First-principles data

At the r2SCAN+U level, Al3CrO6 in P-1 shows a highest magnetic moment on any atom of 2.40 μB, a saturation magnetisation μ_0M_s of 0.00 T and a magnetic energy difference ΔE = E_other − E_FM (lowest-energy other order) of -55 meV per magnetic atom.
According to r2SCAN, TiBaS3 in Cm has an E_f of -1.94 eV atom⁻¹.
At the r2SCAN+rVV10 level, Fe3(HPO4)2(OH)5·H2O in P1 shows a volume of 9.2 Å³ per atom.
According to PBE, FeCu5S12 in P2/m (non-spin-polarized) has an E_f of -0.15 eV atom⁻¹.
At the HSE06 level, AgAs2P2Br in P-1 shows a theoretical band gap of 1.08 eV.
At the r2SCAN level, ThLiGe in I4/mmm shows a total magnetic moment per atom of 0.14 μ_B/atom.
At the PBE0 level, OsLaBa2O6 in R-3 shows a total magnetic moment per atom of 0.00 μ_B/atom.
According to r2SCAN0, YKFr2Cl6 in C2/m has a volume of 35.2 Å³ per atom.
At the r2SCAN level, Ca2Rh6Pt3B6 in P6/mmm shows an E_f of -0.57 eV atom⁻¹.
At the r2SCAN+U level, LiWO3 in Cc shows a volume of 10.3 Å³ per atom.
At the r2SCAN level, MgTiNb2S6 in Cm shows a total magnetic moment per atom of 0.00 μ_B/atom.
According to PBE, HfSiO4 in I41/amd has a shear modulus G of 103.4 GPa and a tensile modulus of 267 GPa. Measurements on HfSiO4 (I41/amd) find a Young's modulus of 297 GPa (powder, nanoindentation).
According to r2SCAN, Rh3Ti8B6 in Cmmm has a volume of 11.6 Å³ per atom.
At the PBE level, ZrBH in R-3m shows an E_f of -0.79 eV atom⁻¹.
At the r2SCAN+U level, K2Ag4Cr3O12 in Cmcm shows a theoretical smallest direct gap of 1.66 eV.
According to r2SCAN+rVV10, ZnLi2GeSe4 in I-4 has a volume of 23.0 Å³ per atom. When ZnLi2GeSe4 (Pc) is measured, the volume is 23.15 Å³/atom (296 K, diffraction).
According to r2SCAN+U, CoSrGe2O6 in R-3 has a volume of 13.2 Å³ per atom.
At the HSE06 level, RbNaS in P4/nmm shows a theoretical band gap of 3.46 eV.
According to vdW-DF3-opt2, tetragonal LaOCl has a density of 5.49 g/cm^3 and an energy relative to competing phases of -211 meV atom⁻¹. In experiments on it, the density is 5.41 g/cm³ (PbFCl type, X-ray density from lattice constants, X-ray diffraction).
According to r2SCAN+rVV10, Pd2Se3 in Pmmn has a total magnetic moment per atom of 0.00 μ_B/atom.
At the PBE level, VAlO3 in R3c shows a volume of 9.5 Å³ per atom.
At the r2SCAN+U level, FeNaO2 in R3 shows a volume of 16.0 Å³ per atom. Experiment gives FeNaO2 (Pna21) a volume of 13.60 Å³/atom (diffraction).
According to r2SCAN, MgS2 in I4/mcm has a volume of 17.5 Å³ per atom.
At the r2SCAN level, TlNbF6 in R-3 shows a volume of 16.2 Å³ per atom.
At the r2SCAN+D4 level, NH4H2PBr2 in P21/m shows an E_f of -0.40 eV atom⁻¹.
According to r2SCAN, TcSc3C4 in Immm has a total magnetic moment per atom of 0.00 μ_B/atom.
At the r2SCAN+rVV10 level, ZnTl2Te2 in I-42d shows a density of 7.60 g/cm^3 and a cohesion energy of 2.62 eV atom⁻¹.
At the a fit to the RPA's screening (on r2SCAN's bands) level, Bi2Fr3Cl9 in R3m shows an inverse screening length μ of 1.23 Å⁻¹.
According to HSE06, Li5ON in P-6m2 has a theoretical smallest direct gap of 2.42 eV.
According to r2SCAN+rVV10, GaLi2NaP2 in I-42d has an E_f of -0.62 eV atom⁻¹.
At the r2SCAN level, CsFe2O4 in I-4 shows a highest magnetic moment on any atom of 3.45 μB, a saturation magnetisation μ_0M_s of 0.09 T and a magnetic energy difference ΔE = E_other − E_FM (lowest-energy other order) of -291 meV per magnetic atom.
At the r2SCAN level, Cu3KCs2F12 in C2/m shows a volume of 15.7 Å³ per atom.